{"formula": "NbMo₃Se₈", "sg": "P-6m2, #187", "xc": "LDA", "density of states within about 0.4 eV of the Fermi level [states/eV per atom]": 0.220}
{"formula": "ZrCl4", "sg": "P2/c", "xc": "PBE", "remark": "doubtful", "mean electron mass [electron masses]": 3.17}
{"formula": "ordered Sn₀.₁₂₅Si₀.₈₇₅C", "sg": "R3m, #160", "case": "(0001) in-plane biaxial strain of +1%", "xc": "PBE", "volume [Å³ per atom]": 11.4}
{"formula": "hcp Ir", "sg": "P63/mmc", "xc": "optB88-vdW", "density of states within about 0.2 eV of the Fermi level [states/eV per atom]": 1.252, "energy relative to the fcc structure [meV/atom]": 71.69}
{"formula": "HfFeCo₃Ni₃", "sg": "P4mm, #99", "xc": "PBE", "density [g/cm³]": 10.04, "mean distance to the nearest neighbour [Å]": 2.509, "lattice constant a [Å]": 3.664, "lattice constant c [Å]": 7.239, "mean distance from the Hf site to its 12 nearest neighbours [Å]": 2.638}
{"formula": "CoPtNi₂", "sg": "P2/m, #10", "xc": "SevenNet-0 (machine-learned potential)", "remark": "without LO-TO splitting", "top optical phonon [cm⁻¹]": 262}
{"formula": "BaPbH₆", "sg": "R-3m, #166", "xc": "PBEsol", "elastic constant C44 [GPa]": 1.48, "Poisson's ratio (Hill average)": 0.343}
{"formula": "cubic calcium fluoride", "case": "(001) in-plane biaxial strain of -2.4%", "xc": "HSE06@PBE", "computed band gap [eV]": 9.61, "measured": "unstrained CaF2 (Fm-3m): band gap 12.6 eV"}
{"formula": "lithium strontium orthosilicate", "sg": "P3₁21, #152", "xc": "PBEsol", "volume [Å³ per atom]": 11.3}
{"formula": "SnSe₂O₆", "sg": "P2₁/c, #14", "xc": "PBE", "density [g/cm³]": 4.284, "mean distance to the nearest neighbour [Å]": 1.767, "lattice constant a [Å]": 4.924, "lattice constant b [Å]": 8.728, "lattice constant c [Å]": 7.299, "β of the conventional cell [°]": 112.9, "measured": "density 4.68 g/cm³ (β, monoclinic, single crystal, calculated from X-ray cell), a = 4.784, b = 8.529, c = 6.943 Å (single crystal, single-crystal X-ray diffraction, on the paper's own axes)"}
{"formula": "NbCoAl₂", "sg": "P4/mmm, #123", "case": "ferromagnetic order", "xc": "PBEsol", "energy of formation [eV per atom]": -0.31}
{"formula": "Ta₂Nb₂CN₃", "sg": "P4/mmm, #123", "case": "at 8 GPa", "xc": "LDA (VWN)", "computed band gap [eV]": 0.00}
{"formula": "HfZrSn2Se8", "case": "sheet", "xc": "LDA (VWN)", "computed band gap [eV]": 0.00}
{"formula": "cubic perovskite KTO", "case": "(001) in-plane biaxial strain of -2.4%", "xc": "SCAN", "volume [Å³ per atom]": 12.2, "measured": "unstrained KTaO3 (Pm-3m): volume 12.69 Å³/atom (298 K, diffraction)"}
{"formula": "ScGaN2", "sg": "P3m1", "case": "on the lattice of ScAlN2", "xc": "PBE", "remark": "doubtful", "hole mass (harmonic mean over directions) [m_e]": 2.362}
{"formula": "CsAlSiO₄", "sg": "P6₃, #173", "xc": "LDA", "remark": "doubtful: it includes the strain energy of another functional's geometry", "energy of formation [eV per atom]": -3.10}